Q: What does BLYP give for a substitutional gold impurity at the cadmium site in orthorhombic cadmium diphosphide in Pna21 (1 in 8)?
A: The calculated widest band gap in the vicinity of the Fermi level is 1.355 eV and the calculated HOMO-LUMO energy gap ΔEHL is 0.000 eV.
As measured, undoped CdP2 (P43212) has a band gap of 2.02 eV (single crystal, 293 K).

Task: estimate the r2SCAN+rVV10 result for tetragonal YInAl2N4 in I-4.
Answer: calculated widest band gap in the vicinity of the Fermi level 2.263 eV and calculated HOMO-LUMO energy gap ΔEHL 2.263 eV

Q: What does DFT-PBEsol give for Au substituting for Ag in AgTaCl6 in R-3 (1 in 4)?
A: The calculated widest band gap in the vicinity of the Fermi level is 1.123 eV and the calculated HOMO-LUMO energy gap ΔEHL is 1.123 eV.

Q: What does vdW-DF3-opt2 give for a substitutional lead impurity at the copper site in monoclinic Cu2CdGeS3Te in Cm (1 in 8)?
A: The calculated widest band gap in the vicinity of the Fermi level is 0.216 eV and the calculated HOMO-LUMO energy gap ΔEHL is 0.000 eV.